First-principles data

Calculations on Co6PdNi5 (Immm) with r2SCAN yield a total magnetic moment per atom of 1.26 μB per atom. Calculations on InSbS2 (R3m) with r²SCAN+rVV10 yield a lattice parameter a of 3.900 angstrom, a lattice parameter c of 23.32 angstrom, a crystallographic density D$_x$ of 4.876 g cm⁻³ and a mean distance to the closest neighbouring atom of 2.773 angstrom. With PET-OMat-S (machine-learned potential), we obtain for Hf$_2$Co$_6$C (No. 225) a lowest optical-branch frequency at the BZ center (negative for an imaginary mode) of 97.72 cm^-1. Calculations on Pb$_3$CdS$_2$Se$_2$ (No. 160) (biaxial ε$_∥$ = -1.5%, (11$\bar{2}$0) plane) with HSE06 yield a theoretical energy band gap of 0.98 eV. With MACE-MPA-0 (machine-learned potential), we obtain for MoSnPtTe$_6$ (No. 8) a polycrystalline shear modulus in the Voigt-Reuss-Hill approximation of 13.32 GPa, a VRH Young's modulus of 35.16 GPa, a Voigt-Reuss-Hill Poisson ratio ν$_{VRH}$ of 0.320, an aggregate compressional wave velocity V$_P$ of 2.588 km/s, a polycrystalline transverse sound velocity of 1.333 km/s and a Θ$_D$ (elastic) of 144.8 K. Calculations on V3Mo13 (Amm2) with PET-MAD-S 1.6 (machine-learned potential) (remark: without LO-TO splitting) yield a highest-frequency Γ mode without LO–TO splitting of 249 cm^-1. Calculations on MgBe$_4$SSe$_4$ (No. 160) (biaxial ε$_∥$ = +3%, (10$\bar{1}$0) plane) with r2SCAN yield a theoretical energy band gap of 2.37 eV. Calculations on TiAl$_2$ (No. 141) with PBEsol yield an average volume per atom of 15.6 Å^3/atom. Measurements on TiAl2 (Cmmm) find a volume of 16.09 Å³/atom (diffraction). Calculations on V$_2$Cr$_2$C$_3$ (No. 12) with mBEEF (remark: doubtful: it includes the strain energy of another functional's geometry) yield a ΔE$_f$ of -0.21 eV/atom. With PBEsol, we obtain for Cs$_4$Ag$_2$PBi (No. 38) a 193 nm extinction coefficient of 0.978. Calculations on CH$_6$BF$_4$N$_3$ (No. 160) (under 3 GPa) with r²SCAN+D3(BJ) yield a lowest optical-branch frequency at the BZ center (negative for an imaginary mode) of -30.75 cm^-1. With LDA, we obtain for CrRh$_3$ (No. 221) an average DOS within approximately ±0.2 eV of the Fermi level of 0.891 states/eV per atom, a Fermi-surface average of v$_F$ of 4.945 10⁵ m/s, a degree of spin polarisation around E$_F$ of 39.87 %, a maximum spin magnetic moment on a single atom of 1.353 μ_B, a MCA energy (positive for easy-axis anisotropy) of 0.000 meV/atom and a MAE density (easy axis if positive) of 0.000 MJ/m³. Calculations on tantalum monosulfide (TaS) (No. 109) with PBEsol yield an average DOS within approximately ±0.2 eV of the Fermi level of 0.482 states/eV per atom, a Fermi-surface average of v$_F$ of 5.242 10⁵ m/s, a polycrystalline shear modulus in the Voigt-Reuss-Hill approximation of 104.2 GPa, a VRH Young's modulus of 269.5 GPa, a c$_{11}$ of 355.1 GPa and a c$_{12}$ of 169.5 GPa. With r²SCAN-L, we obtain for a free-standing 2D crystal of Sn$_2$SeTe (+2.4% in-plane biaxial strain) an elastic strain energy of 5.613 meV/atom and an average in-plane stress (tensile positive) of 1.637 N/m. Calculations on In$_4$SnC$_2$Te (No. 187) with PBEsol yield an average DOS within approximately ±0.2 eV of the Fermi level of 0.336 states/eV per atom. Calculations on Rb2Sb2TeSe3 (P1) with SCAN (remark: doubtful: it includes the strain energy of another functional's geometry) yield a ΔE$_f$ of -0.70 eV/atom. Calculations on Cs2HfF4Br2 (C2/m) (+1% biaxial strain in the (001) plane) with r2SCAN yield an elastic strain energy of 0.135 meV/atom and a mean biaxial stress (tension positive) of 0.245 GPa. Calculations on Ca3CuN2O (P4/mmm) (+3% uniaxial strain along [001]) with PBEsol+U yield an average DOS within approximately ±0.2 eV of the Fermi level of 0.525 states/eV per atom. With r²SCAN+rVV10, we obtain for NbRh2 (I4/mmm) a theoretical energy band gap of 0.00 eV. Calculations on RuNi$_3$Pt$_2$ (No. 156) with PET-OMat-S (machine-learned potential) yield a polycrystalline shear modulus in the Voigt-Reuss-Hill approximation of 91.17 GPa, a VRH Young's modulus of 241.2 GPa, a c$_{11}$ of 395.5 GPa, a c$_{12}$ of 176.3 GPa, a c$_{13}$ of 138.4 GPa and a c$_{33}$ of 355.5 GPa. Calculations on Cu$_2$ZnSnS$_3$Se (No. 9) (+3% (001) biaxial strain, out-of-plane dimension fixed) with PET-MAD-S 1.6 (machine-learned potential) yield an elastic strain energy of 16.05 meV/atom and a mean biaxial stress (tension positive) of 3.862 GPa. Calculations on Pb$_3$ZnS$_2$Se$_2$ (No. 156) with MACE-MPA-0 (machine-learned potential) yield a ΔE$_f$ of -0.44 eV/atom. Calculations on Eu$_2$Zn$_2$SiGe (No. 187) with r2SCAN yield a degree of spin polarisation around E$_F$ of 96.87 % and a maximum spin magnetic moment on a single atom of 6.479 μ_B. Calculations on Rb2WClI2Br3 (Fmm2) (+1% uniaxial strain along [100]) with HSE06 (remark: doubtful) yield a theoretical energy band gap of 0.28 eV.